Calculated properties

Crystal & Space group & System & experiment & Functional & Remark & Result \\
\hline
Hf4W2BN & P-3m1 & - & - & r²SCAN & doubtful: it includes the strain energy of another functional's geometry & energy of formation -0.32 eV/atom \\
rhombohedral ZrPd4AuZn2 & R-3m & - & - & PBE & - & density of states within about 0.2 eV of the Fermi level 0.554 states/eV per atom \\
β-FeB & Pnma & - & ordered moment 1.1 μB (for Fe, 4 K, magnetisation) & PBE & - & density of states within about 0.2 eV of the Fermi level 0.796 states/eV per atom; spin polarisation near the Fermi level -73.00 %; largest spin moment on one atom 1.220 μB \\
YSbS3 & - & sheet & - & revTPSS & - & electron affinity 4.28 eV \\
alpha-SnSe & - & sheared by +3.6% between the [001] and [100] axes & - & rVV10 & without LO-TO splitting & top optical phonon 173 cm-1 \\
Ruddlesden-Popper Sr2SnO4 & I4/mmm & biaxially strained by +1.2% in the (100) plane & - & PBE & - & hole mass (harmonic mean over directions) 1.422 m_e; energy relative to the unstrained cell 3.225 meV/atom; mean in-plane stress, positive in tension 2.696 GPa \\
brucite-type MnH2O2 & - & - & volume 8.20 Å³/atom (300 K, diffraction) & LDA & not the ground state & volume 8.1 Å³/atom \\
rhombohedral TlInV2O6 & R-3 & R-3 atomic arrangement with 0% mixed pairs & - & PBE & - & energy of formation -1.58 eV/atom \\
triclinic TiMnMoO7 & P-1 & - & - & r²SCAN & - & net moment 0.30 μB/atom \\
rhombohedral MoSeTe & R3m & - & - & PBE0@PBE & - & theoretical smallest direct gap 2.463 eV \\
rhombohedral BaLaSn2O6 & R32 & - & - & PBE & - & energy of formation -2.21 eV/atom \\
cubic Pt & Fm-3m & - & C11 346.7 GPa (cubic, single crystal), C12 251 GPa (fcc), C44 76.5 GPa (fcc) & GFN1-xTB (tight binding) & - & elastic constant C11 198.8 GPa; elastic constant C12 189.2 GPa; elastic constant C44 -15.51 GPa \\
WNbS3Te & P3m1 & +1.6% biaxial strain in the (0001) plane & - & PBE+D3(BJ) & - & volume 19.6 Å³/atom \\
orthorhombic ordered In0.5Al0.5P & Pmn21 & - & - & PBE & - & mean electron mass 0.17 m_e \\
hexagonal NbMoSe2Te2 & P-6m2 & pressurized to 4.5 GPa & - & vdW-DF-cx & - & volume 21.6 Å³/atom \\
cubic Nb6AlAs & Pm-3 & - & - & MS2 & - & density of states within about 0.2 eV of the Fermi level 1.171 states/eV per atom \\
C & - & sheet, in-plane strain: -1%, biaxial & - & r²SCAN & - & mean distance to the nearest neighbour 1.404 Å; height between the outermost atoms 0.000 Å; shortest distance from C to its first shell of neighbours 1.404 Å; longest distance from C to its first shell of neighbours 1.404 Å \\
monoclinic LuSbPNF2 & Pm & biaxially strained by +0.8% in the (010) plane & - & PET-OMat-S (machine-learned potential) & - & volume 18.6 Å³/atom \\
rhombohedral CdGa5P4 & R3m & - & - & RPBE & - & energy of formation -0.25 eV/atom \\
MgScAgTl & F-43m & - & - & PBE & - & density 7.499 g/cm³; mean distance to the nearest neighbour 3.016 Å; lattice constant a 6.965 Å; mean distance from the Sc site to its 8 nearest neighbours 3.016 Å \\
AuAlH4 & Cmmm & - & - & SevenNet-0 (machine-learned potential) & doubtful: it includes the strain energy of another functional's geometry & energy of formation 0.15 eV/atom \\
monoclinic TiIrSi2 & P21/m & ε = +2.25% along [001], all other strain components zero & - & PBE & - & density of states within about 0.2 eV of the Fermi level 0.580 states/eV per atom \\
hexagonal WSSe & P-6m2 & - & - & PBE+D3(BJ) & - & bulk modulus 62 GPa \\
triclinic Bi3SbSTe5 & P1 & sheared by +0.75% between the [010] and [100] axes & - & PBE+D3 & - & theoretical smallest direct gap 0.269 eV \\
rhombohedral ZnSiN2 & R-3m & - & - & r²SCAN & - & mean electron mass 0.42 m_e \\
orthorhombic MoFeNi2 & Pmmm & biaxially strained by +3% in the (001) plane & - & LDA & - & net moment 0.00 μB/atom \\
InAlN2 & P3m1 & - & - & LDA & - & hole mass (harmonic mean over directions) 0.444 m_e \\
monoclinic GeCSi10 & Cm & sheared by +2.25% between the [010] and [001] axes & - & r²SCAN & - & energy relative to the unstrained cell 1.686 meV/atom; shear stress 1.292 GPa \\
tetragonal BScN2 & P-4m2 & - & - & PBEsol & - & lowest optical phonon at the zone centre (negative if imaginary) 211.8 cm⁻¹ \\
tetragonal Cs2BaSnI6 & P4/m & biaxially strained by -1% in the (001) plane & - & PBEsol & - & volume 49.0 Å³/atom \\
tetragonal ordered HgS0.5Se0.5 & P-4m2 & - & - & AM05 & - & shear modulus (Hill average) 11.47 GPa; Young's modulus (Hill average) 32.49 GPa; elastic constant C33 74.01 GPa; elastic constant C44 19.38 GPa; transverse speed of sound in a polycrystal 1.200 km/s; elastic Debye temperature 135.6 K \\
Mg2LaNi9 & R-3m & +0.5% biaxial strain in the (0001) plane & - & PET-OMat-S (machine-learned potential) & - & volume 13.7 Å³/atom \\